Calculated properties

crystal; symmetry; case; method; remark; result; measured
BeReON2H; No. 6; -; r²SCAN+rVV10; -; net magnetic moment 0.00 μB per atom; -
Mn11Fe2Co25(1-10) surface; No. 2; -; r²SCAN; -; surface energy 2.63 J/m²; -
Pt3AuS4(021) surface; No. 65; slab: large; r²SCAN; -; adsorption energy of OH by r2SCAN 0.20 eV; -
Pb(CO3)2; No. 122; -; r²SCAN; -; volume 15.7 Å³ per atom; -
Y3NiSb3; No. 156; -; r²SCAN; -; volume 26.3 Å³ per atom; -
Zn2BeS3; No. 9; -; r²SCAN+rVV10; -; volume 17.5 Å³ per atom; -
Cs3K(TeO3)2; No. 150; -; HSE; -; theoretical least direct gap 4.86 eV; -
BiHf2Ti9O24; No. 3; -; HSE; -; theoretical band gap 2.06 eV; -
Sr3Ga3Ge2SbO14; No. 150; -; HSE; -; "theoretical least direct gap 5.16 eV; theoretical band gap with spin-orbit coupling 5.04 eV"; -
Cu3Sb; Cmcm; -; r²SCAN; -; volume 14.9 Å³ per atom; -
ReOsSi2P; No. 60; -; r²SCAN; -; theoretical least direct gap 0.70 eV; -
CsLaIr4Si4; P4/nmm; -; r²SCAN; -; net magnetic moment 0.00 μB per atom; -
Zr2Sn3Te2; Cmcm; -; r²SCAN+rVV10; -; volume 25.1 Å³ per atom; -
scandium molybdate; No. 13; -; r²SCAN; -; net magnetic moment 0.00 μB per atom; -
W3Ru2SiC(331) surface; No. 227; -; r²SCAN; -; surface energy 2.86 J/m²; -
K4Pd3Se2; No. 164; -; r²SCAN; -; "density 4.44 g/cm³; energy above competing phases 157 meV/atom; cohesive energy 3.02 eV/atom"; -
CaTiN2; Pmmn; (001) surface; r²SCAN; on (001), nearest to Ca and N; "barrier to splitting gaseous H2 in r2SCAN 0.09 eV; barrier to splitting adsorbed H2 in r2SCAN 0.17 eV; transition-state energy for splitting H2 in r2SCAN 0.09 eV"; -
AsP3S6(010) surface; No. 7; against: water; band alignment (HSE06, as a correction to r²SCAN+rVV10); -; "margin for making hydrogen at pH 7 by HSE06 0.66 eV; margin for making oxygen at pH 7 by HSE06 1.04 eV; limiting margin for splitting neutral water by HSE06 at the most stable face 0.66 eV"; -
CuScTi12O26; C2/m; -; r²SCAN+U; -; formation energy -3.21 eV per atom; -
GaAlO3; No. 33; -; r²SCAN; -; bulk modulus 210 GPa; -
La3SmFe2Ga2O12; No. 155; -; r²SCAN; -; "density 7.09 g/cm³; energy above competing phases 24 meV/atom"; -
ZnIn2GeN4; No. 33; -; r²SCAN; -; volume 13.4 Å³ per atom; -
Gd4Cu2O; No. 139; -; r²SCAN; -; "shear modulus 26 GPa; Young's modulus 71 GPa"; -
Mg3Cu5B2; No. 127; -; a learned potential, on a structure that the potential relaxed and DFT didn't; -; "volume by a learned potential, on a structure that it relaxed and DFT didn't 12.36 Å³ per atom; formation energy by a learned potential, on a structure that it relaxed and DFT didn't 0.078 eV per atom; energy above rivals by a learned potential, on a structure that it relaxed and DFT didn't 197 meV per atom"; -
zinc(II) oxide; No. 71; -; r²SCAN; -; bulk modulus 161 GPa; ZnO (wurtzite (B4), P63mc): bulk modulus 144 GPa (ultrasonic pulse technique)
Be2NiAl2GeO8(101) surface; No. 11; -; r²SCAN+U; -; surface energy 2.19 J/m²; -
Ca4Pt; No. 125; -; r²SCAN; -; net magnetic moment 0.00 μB per atom; -
Nb2Si; No. 140; -; r²SCAN; -; net magnetic moment 0.00 μB per atom; -
YCoGeO5; No. 55; -; TASK; -; theoretical excess of the least direct gap over the band gap in TASK 0.00 eV; -
La3ThNi4; No. 156; -; r²SCAN; -; formation energy -0.24 eV per atom; -
ZnCo2N2; No. 164; Cu in dilute solid solution; r²SCAN; -; "heat of solution of Cu 0.41 eV; heat of solution of Cu at saturation 0.61 eV; change of volume by one atom of Cu -0.9 Å³; excess of the heat at saturation over that from the element 0.20 eV"; -
Ta3VNi2(101) surface; No. 42; -; r²SCAN; -; surface energy 2.81 J/m²; -